We ran vdW-DF2 on Ba2SrTi3O9 (space group P-3m1) and found that its hole conductivity effective mass (directional harmonic mean) is 1.203 mₑ.
When wurtzite indium nitride (space group No. 186) (under biaxial strain of -4.5% in the (10-10) plane, other dimensions fixed) is calculated with DFT (r2SCAN), the average nearest-neighbor distance is 2.099 Å, the shortest bond length from In to its first coordination sphere is 2.099 Å and the maximum distance from In to its first-shell neighbors is 2.111 Å.
Experiment gives GaAs (P63mc) a highest zone-centre phonon of 267 cm⁻¹ (nanostructure, Raman scattering at room temperature). We ran DFT (r2SCAN) on wurtzite gallium arsenide (space group No. 186) (remark: without LO-TO splitting) and found that its highest-frequency Γ mode without LO–TO splitting is 266 1/cm.
When a free-standing 2D crystal of ordered Sn0.5Ge0.5Se (in-plane strain: +4.5%, biaxial) is calculated with rev-vdW-DF2, the total energy per atom referenced to zero strain is 22.76 meV/atom and the average in-plane stress σ_2D (+ tensile, − compressive) is 3.256 N/m.